With SCAN, we obtain for Ag in Fm-3m, cubic an average DOS within approximately ±0.2 eV of the Fermi level of 0.252 states/eV per atom and an average v_F of 14.82 10⁵ m/s.
With DFT (r2SCAN), we obtain for C in Fd-3m (at 2 GPa) an average volume per atom of 5.6 Å³ per atom. In experiments on C (Fd-3m) at ambient pressure, the volume is 5.67 Å³/atom (323 K, diffraction).
With revPBE, we obtain for Sn2GePb in I2_12_12_1, orthorhombic a heat of formation of 0.12 eV per atom.
Calculations on Zr4Cu4HgGe in Cmmm (+0.5% biaxial strain in the (010) plane) with SevenNet-0 (machine-learned potential) yield a strain energy E_s of 0.397 meV atom⁻¹ and a mean in-plane stress (negative in compression) of 0.729 GPa.
With DFT (PBEsol), we obtain for WMoN3F3 in Cm, monoclinic (+1.2% biaxial strain in the (100) plane) an a-axis length of 7.791 Å, a length of lattice vector b of 8.080 Å, a c of 3.991 Å, a theoretical density of 5.007 g/cm³, an average nearest-neighbor distance of 1.857 Å and a d_min(N–first shell) of 1.698 Å.
With PBE+D3(BJ), we obtain for SiSe2 in Ibam (-1.5% biaxial strain in the (100) plane) a strain energy E_s of 2.403 meV atom⁻¹ and a mean in-plane stress (negative in compression) of -0.902 GPa.
With WC, we obtain for TaAl in P4/mmm an average DOS within approximately ±0.2 eV of the Fermi level of 0.383 states/eV per atom, an average v_F of 6.039 10⁵ m/s and an energy per atom referenced to the CuPt-type structure of -168.0 meV atom⁻¹.
Calculations on CaCdAsBr in Pmm2, orthorhombic with revTPSS yield a calculated electronic band gap of 1.22 eV.